Crystal  Space group  System  Method  Result  measured
ScInGa2O6  Cm  -  MACE-MPA-0 (machine-learned potential)  lowest optical-branch frequency at the BZ center (negative for an imaginary mode) 74.59 cm⁻¹  -
tetrataenite (FeNi)  -  -  PBE  average volume per atom 11.3 Å³/atom  volume 11.49 Å³/atom (diffraction)
rock-salt BaS  Fm-3m  at 0.5 GPa  rSCAN  calculated min. direct gap 2.656 eV  BaS (NaCl structure, Fm-3m) at ambient pressure: smallest direct gap 3.94 eV (2 K, at X)
Al4AsPSb2  Pm  -  GW (G0W0@PBE)  calculated min. direct gap 1.364 eV  -